Within PBEsol, LaNaSe$_{4}$Sr$_{2}$ in P2/m is found to have a volume of 28.6 Å³ per atom.
Experimentally, CdTe (F-43m) has a volume of 34.01 Å³/atom (diffraction). Within PET-MAD-S 1.6+D3(BJ) (machine-learned potential), wurtzite CdTe in P63mc is found to have a volume of 34.6 Å³ per atom.
Within N12, ordered ZnS$_{0.5}$Te$_{0.5}$ in P3m1 (uniaxially strained by +1.5% along [0001]) is found to have a volume of 23.7 Å³ per atom.
BaO$_{6}$SSe in R3 (biaxially strained by -0.8% in the (0001) plane) was studied in PET-OMAD-S+D3(BJ) (machine-learned potential), where its volume equals 22.0 Å³ per atom.
Within HISS, Ag$_{2}$BaSe$_{4}$Si in I$\bar{4}$2m is found to have a volume of 26.3 Å³ per atom.
CdZn4SeTe4 in R3m (+2.4% biaxial strain in the (10-10) plane) was studied in r2SCAN, where its volume equals 29.5 Å³ per atom.
Ti3N in Cmmm was studied in r²SCAN+D3(BJ)-ATM, where its volume equals 13.5 Å³ per atom.
Ca$_{3}$Nb$_{2}$O$_{8}$ in R$\bar{3}$m was studied in vdW-DF2, where its volume equals 15.4 Å³ per atom.
Measurements on AgInSe2 (I-42d) find a volume of 27.00 Å³/atom (diffraction). AgInSe2 in C2/m was studied in r2SCAN, where its volume equals 27.7 Å³ per atom.
ordered Cd$_{0.4}$Zn$_{0.6}$O in I$\bar{4}$m2 was studied in PBEsol, where its volume equals 13.3 Å³ per atom.
Within SevenNet-0 (machine-learned potential), CN$_{2}$Ta$_{6}$ in P$\bar{3}$1m is found to have a volume of 13.7 Å³ per atom.
B$_{3}$InP$_{2}$Sb$_{2}$ in P$\bar{4}$m2 was studied in MS0, where its volume equals 18.1 Å³ per atom.
WMoNiAl in F-43m was studied in BEEF-vdW, where its volume equals 14.5 Å³ per atom.
TaMoVCrC2 in P4mm (+2% uniaxial strain along [110]) was studied in PBEsol, where its volume equals 11.4 Å³ per atom.
Experimentally, Ge2Pt (Pnnm) has a volume of 17.39 Å³/atom (diffraction). Ge$_{2}$Pt in Fm$\bar{3}$m was studied in PBEsol, where its volume equals 18.0 Å³ per atom.
CdS$_{2}$SeZn$_{2}$ in P3m1 was studied in HSE06, where its volume equals 18.5 Å³ per atom.
Sn3Pb2Si3 in Amm2 (at 3 GPa) was studied in LDA, where its volume equals 27.8 Å³ per atom.
Within AM05, COZr$_{2}$ in R$\bar{3}$m (uniaxially strained by -0.5% along [0001]) is found to have a volume of 12.3 Å³ per atom.
AuCuTa in P$\bar{6}$m2 was studied in r2SCAN, where its volume equals 15.4 Å³ per atom.
Within r²SCAN+D3(BJ)-ATM+SOC, stannite Ag$_{2}$S$_{4}$SiZn is found to have a volume of 20.5 Å³ per atom.
AgAsCaSr in F$\bar{4}$3m was studied in AM05, where its volume equals 25.4 Å³ per atom.
Within r²SCAN+D4, In$_{2}$NP in P3m1 is found to have a volume of 20.1 Å³ per atom.
Within r2SCAN, Al$_{3}$CuLa in Fmm2 is found to have a volume of 19.6 Å³ per atom.
Within PBEsol, Ag$_{2}$Zn in I4/mmm is found to have a volume of 15.7 Å³ per atom.